Compound & Space group & System & measured & Method & Remark & Result \\
\hline
BaNiCu$_{2}$ & No. 166 & - & - & r²SCAN & - & lattice constant a 4.180 Å; lattice constant c 16.32 Å; density 6.521 g/cm³; mean distance to the nearest neighbour 2.578 Å; shortest distance between two atoms 2.432 Å \\
ferrous sulphate (FeSO$_{4}$) & No. 62 & - & a = 8.704, b = 6.801, c = 4.787 Å (293 K, diffraction, on the paper's own axes) & r²SCAN & - & lattice constant a 8.708 Å; lattice constant b 6.787 Å; lattice constant c 4.797 Å \\
Nb$_{3}$V$_{4}$Sn$_{2}$ & No. 164 & - & - & r²SCAN & - & lattice constant a 4.523 Å; lattice constant c 8.342 Å \\
strontium tellurate (SrTeO$_{4}$) & No. 13 & - & - & HSE & - & lattice constant a 5.440 Å; lattice constant b 6.144 Å; lattice constant c 5.250 Å; density 5.290 g/cm³; mean distance to the nearest neighbour 1.987 Å; β of the conventional cell 92.70 ° \\
Mg$_{2}$ZrRh & No. 12 & - & - & r²SCAN & - & lattice constant a 6.126 Å; lattice constant b 6.126 Å; lattice constant c 8.848 Å \\
Ca$_{2}$YAu$_{3}$ & No. 12 & La dopant on an Y site, on 1 of 4 sublattice sites & - & r²SCAN & - & lattice constant a 5.094 Å; lattice constant b 15.42 Å; lattice constant c 3.610 Å; mean distance from the doped site to its 8 nearest neighbours 3.157 Å; change in volume per atom 1.524 % \\
SC16 gallium monoarsenide & - & Br dopant on an As site, on 1 of 16 sublattice sites & - & r²SCAN & - & lattice constant a 7.005 Å; mean distance from the doped site to its 4 nearest neighbours 2.901 Å; change in volume per atom 1.905 % \\
cubic indium mononitride & - & As dopant on an In site, on 1 of 16 sublattice sites & - & r²SCAN & - & lattice constant a 4.985 Å; mean distance from the doped site to its 4 nearest neighbours 1.873 Å; change in volume per atom -0.888 % \\
RuAl2 & Fddd & Be substituting for Al, 1 in 32 & - & r²SCAN & - & lattice constant a 4.687 Å; lattice constant b 7.950 Å; lattice constant c 8.785 Å; mean distance from the doped site to its 10 nearest neighbours 2.588 Å; change in volume per atom -0.771 % \\
TaW$_{6}$Mo & No. 123 & - & - & r²SCAN & - & lattice constant a 4.492 Å; lattice constant c 6.374 Å \\
half-Heusler MgNiSb & F-43m & Cd substituting for Mg, 25% Cd & - & r²SCAN & - & lattice constant a 6.062 Å; mean distance from the doped site to its 4 nearest neighbours 2.643 Å; change in volume per atom 1.474 % \\
Bi$_{5}$S$_{8}$ & No. 216 & O dopant on a S site (3-fold site), on 1 of 16 sublattice sites & - & r²SCAN & - & lattice constant a 11.61 Å; mean distance from the doped site to its 3 nearest neighbours 2.249 Å; change in volume per atom -0.888 % \\
Sr$_{3}$Sc$_{4}$O$_{9}$ & No. 146 & Hg dopant on a Sc site (site 2 of 4), on 1 of 8 sublattice sites & - & r²SCAN & - & lattice constant a 5.712 Å; lattice constant c 23.76 Å; mean distance from the doped site to its 6 nearest neighbours 2.339 Å; change in volume per atom 2.114 % \\
ZrPdIn2 & P4/mmm & - & - & r²SCAN & - & lattice constant a 3.226 Å; lattice constant c 7.555 Å \\
BaMgAg$_{2}$V$_{2}$O$_{8}$ & No. 147 & Nb dopant on a vanadium site, on 1 of 6 sublattice sites & - & r²SCAN & - & lattice constant a 5.540 Å; lattice constant c 7.231 Å; mean distance from the doped site to its 4 nearest neighbours 1.850 Å; change in volume per atom 1.351 % \\
ordered PtNiGe$_{1.25}$Si$_{0.75}$ & No. 8 & Fe dopant on a Ni site (next to 3 Ge and 3 Si), on 1 of 8 sublattice sites & - & r²SCAN & - & lattice constant a 10.83 Å; lattice constant b 7.097 Å; lattice constant c 5.988 Å; mean distance from the doped site to its 6 nearest neighbours 2.348 Å; change in volume per atom -0.460 % \\
FeMnAl$_{2}$ & No. 123 & Ni dopant on a Fe site, on 1 of 8 sublattice sites & - & r²SCAN & doubtful: the cells may be in different spin or electronic states, so their differences needn't come from the stated change & lattice constant a 2.901 Å; lattice constant c 6.112 Å; mean distance from the doped site to its 8 nearest neighbours 2.461 Å; change in volume per atom 3.278 % \\
Au3Sb2 & P21/c & - & - & GGA-PBEsol & - & lattice constant a 4.212 Å; lattice constant b 8.398 Å; lattice constant c 6.871 Å \\
TaRe$_{3}$S$_{4}$Te$_{4}$ & No. 160 & As dopant on a Te site (next to 3 Re), on 1 of 16 sublattice sites & - & r²SCAN & - & lattice constant a 7.097 Å; lattice constant c 18.37 Å; mean distance from the doped site to its 3 nearest neighbours 2.604 Å; change in volume per atom -0.377 % \\
Ga5P2As2Sb & C2 & Se substituting for As, 1 in 6 & - & r²SCAN & - & lattice constant a 12.65 Å; lattice constant b 5.683 Å; lattice constant c 9.022 Å; mean distance from the doped site to its 4 nearest neighbours 2.571 Å; change in volume per atom 1.277 % \\
ordered Ba$_{0.5}$Sr$_{0.5}$Al$_{2}$O$_{4}$ & No. 44 & H dopant on an O site (site 2 of 3), x_H = 12.5% & - & r²SCAN & - & lattice constant a 8.409 Å; lattice constant b 9.143 Å; lattice constant c 5.208 Å; mean distance from the doped site to its 2 nearest neighbours 1.771 Å; change in volume per atom 3.453 % \\
AuGa$_{2}$Se$_{4}$ & No. 111 & - & - & r²SCAN & - & lattice constant a 5.336 Å; lattice constant c 6.157 Å \\
La$_{2}$Ir$_{4}$Sn$_{3}$Sb & No. 115 & - & - & r²SCAN & - & lattice constant a 4.526 Å; lattice constant c 10.70 Å \\
Zr2RuGa8 & P4/mmm & - & - & r²SCAN & - & lattice constant a 4.154 Å; lattice constant c 10.81 Å \\
Ba4Au3Zn & Pmm2 & - & - & GGA-PBEsol & - & lattice constant a 4.531 Å; lattice constant b 4.785 Å; lattice constant c 12.11 Å; density 7.622 g/cm³; mean distance to the nearest neighbour 3.113 Å; mean distance from Au to its 2 nearest neighbours 2.913 Å \\
γ-titanium monoaluminide & No. 123 & Mg dopant on an Al site, x_Mg = 12.5% & - & r²SCAN & - & lattice constant a 2.824 Å; lattice constant c 4.105 Å; mean distance from the doped site to its 12 nearest neighbours 2.880 Å; change in volume per atom 1.940 % \\
CaPtPdGa$_{5}$ & No. 44 & - & - & r²SCAN & - & lattice constant a 3.984 Å; lattice constant b 7.337 Å; lattice constant c 9.921 Å; density 7.904 g/cm³; mean distance to the nearest neighbour 2.558 Å; shortest distance between two atoms 2.409 Å \\
Y$_{5}$Ge$_{3}$ & No. 193 & Sn dopant on a Ge site, on 1 of 12 sublattice sites & - & r²SCAN & - & lattice constant a 8.535 Å; lattice constant c 6.456 Å; mean distance from the doped site to its 11 nearest neighbours 3.283 Å; change in volume per atom 1.176 % \\
Ag & Fm-3m & Zr substituting for Ag, 1 in 27 & - & r²SCAN & - & lattice constant a 4.120 Å; mean distance from the doped site to its 12 nearest neighbours 2.926 Å; change in volume per atom 1.234 % \\
LaAuAgGe$_{2}$ & No. 119 & - & - & r²SCAN & - & lattice constant a 4.398 Å; lattice constant c 10.79 Å; density 9.378 g/cm³; mean distance to the nearest neighbour 2.709 Å; shortest distance between two atoms 2.458 Å \\
ZrNi$_{3}$S$_{3}$ & No. 148 & - & - & GGA-PBEsol & - & lattice constant a 6.257 Å; lattice constant c 17.87 Å \\
Ba$_{3}$Nb$_{2}$S$_{7}$ & No. 139 & - & - & r²SCAN & - & lattice constant a 4.843 Å; lattice constant c 25.53 Å \\